Calculated properties

rhombohedral MgHg₄S₄Se [R3m], biaxial ε_∥ = +0.8%, (0001) plane by DFT (PBEsol) -> E_strain 0.956 meV/atom, average in-plane normal stress (+ tensile, − compressive) 0.751 GPa
hexagonal MgCd₃B₈ [P6/mmm] by HSE06 hybrid DFT -> volume 10.6 A^3/atom
monoclinic Ga₆PN₃Sb₂ [Cm] by HSE06 hybrid DFT -> E_f 0.00 eV per atom
rhombohedral Ta₂Cr₃Mn [R3̄m], in the Ta₂V₃Mn lattice by r2SCAN meta-GGA (remark: without LO-TO splitting) -> highest-frequency Γ mode without LO–TO splitting 342 cm^-1
triclinic HgAl₂SeTe₃ [P1] by B1WC -> calculated VBM–CBM gap 1.97 eV
orthorhombic MnP (manganese monophosphide) [Cmcm] by r2SCAN meta-GGA -> E_f -0.03 eV per atom; vs lab value: MnP (Pnma): formation enthalpy -96.3 kJ/mol (powder)
Fe2NiB2 [P2/m] by MGGAC -> calculated VBM–CBM gap 0.00 eV
PoSe2 [C2/m] by r2SCAN+D3(BJ) -> volume 29.3 A^3/atom
IrAu3 [I4/mmm] by DFT (PBEsol) -> Θ_D (elastic) 191.1 K
monoclinic LaCuSnS₃ [P2₁/m], biaxial ε_∥ = -2%, (001) plane by r2SCAN meta-GGA (remark: doubtful: it relaxed to a cell whose proportions differ from the given one's by over 8%) -> E_strain 2.677 meV/atom, average in-plane normal stress (+ tensile, − compressive) -0.887 GPa
Nb3VCN2 [Immm] by DFT (PBEsol) -> B_0 281 GPa
cubic Rh₇Co [Fm3̄m] by HSE06 hybrid DFT (remark: not the ground state) -> density of electronic states g(E) within roughly 0.2 eV on either side of the Fermi level 0.675 states/eV per atom, spin polarization ratio near the Fermi energy 4.83 %, G_H 153.1 GPa, modulus of elasticity (Hill average) 384.5 GPa, elastic stiffness c11 410.7 GPa, elastic stiffness c12 188.2 GPa
MoVC2 [P63/mmc] by r2SCAN meta-GGA -> ρ_ph(300 K) in the ab plane 45.40 μΩ·cm, c-axis electron-phonon resistivity at 300 K 75.30 μΩ·cm, electron-phonon coupling strength λ 0.877, conduction-electron mean free path at 300 K 1.811 nm
RbAgPbF6 [P312] by optB88-vdW (remark: doubtful: it relaxed to a cell whose proportions differ from the given one's by over 8%) -> harmonic average of the effective mass of holes over crystal directions 8.088 m_e
tetragonal W₄Ag [I4/mmm] by DFT (PBEsol) -> elastic stiffness c33 290.3 GPa, elastic stiffness c44 112.8 GPa, isotropically averaged Drude plasma energy 3.951 eV, ω_p (basal plane) 3.786 eV, unscreened plasma frequency along c 4.262 eV, direction-averaged ρλ 11.45 10⁻¹⁶ Ω m²
tetragonal HfZr₃Pt₂ [P4mm] by r2SCAN meta-GGA -> density of electronic states g(E) within roughly 0.2 eV on either side of the Fermi level 0.515 states/eV per atom
monoclinic SrZrSi₂O₇ [C2], biaxial ε_∥ = +1%, (001) plane by PET-OMAD-S (machine-learned potential) -> volume 13.0 A^3/atom; vs lab value: unstrained SrZrSi2O7 (P21/c): volume 13.28 Å³/atom (295 K, diffraction)
tetragonal CaNi₂SiAs [I4mm] by DFT (PBEsol) (remark: without LO-TO splitting) -> highest-frequency Γ mode without LO–TO splitting 354 cm^-1
orthorhombic ZrTi₂O [Cmmm] by rMS-RPBEl -> density of electronic states g(E) within roughly 0.4 eV on either side of the Fermi level 0.591 states/eV per atom
cubic NaAg₃TiSe₄ [P4̄3m] by DFT (PBEsol) -> electron effective mass 0.57 m_e
monoclinic MoAs₂ (molybdenum diarsenide) [C2/m], shear strain of +2.25% between the [001] and [010] directions by r2SCAN meta-GGA (remark: without LO-TO splitting) -> highest-frequency Γ mode without LO–TO splitting 303 cm^-1
WHfNbO6 [P312], on the lattice of WHfTiO6 by DFT (PBEsol) -> density of electronic states g(E) within roughly 0.2 eV on either side of the Fermi level 0.765 states/eV per atom
triclinic AlPTe₃Se [P1] by DFT (PBEsol) -> B_0 21 GPa
trigonal RbMgSbCl₆ [P312] by r2SCAN meta-GGA -> electron effective mass 1.44 m_e
Pt5Ge [C2/m] by MACE-MPA-0 (machine-learned potential) -> lowest q = 0 optical phonon frequency ν_opt (minus sign if imaginary) 55.57 cm^-1
MnNi4Ga3 [R-3m] by r2SCAN+rVV10 -> calculated VBM–CBM gap 0.00 eV
trigonal Pt₂Se₃Te [P3m1], at 1 GPa by HSE06+D3(BJ) -> calculated VBM–CBM gap 0.00 eV
monoclinic Rb₂SiF₂Cl₄ [C2/m] by DFT (PBEsol) -> ε_∞ (isotropic average) 2.470, static refractive index n(0) averaged over directions 1.572
tetragonal CaPtSiGe₂ [I4mm], biaxial ε_∥ = -1.2%, (110) plane by WC -> density of electronic states g(E) within roughly 0.2 eV on either side of the Fermi level 0.319 states/eV per atom
cubic In₄Co₄BiSb₃ [P4̄3m] by MACE-MPA-0 (machine-learned potential) (remark: without LO-TO splitting) -> highest-frequency Γ mode without LO–TO splitting 175 cm^-1
RbScGeCl6 [P312], -1.5% biaxial strain in the (10-10) plane by GW (G0W0@PBE) -> calculated VBM–CBM gap 5.77 eV
orthorhombic Ag₃Al₅ [Fmm2] by DFT (PBEsol) -> B_0 99 GPa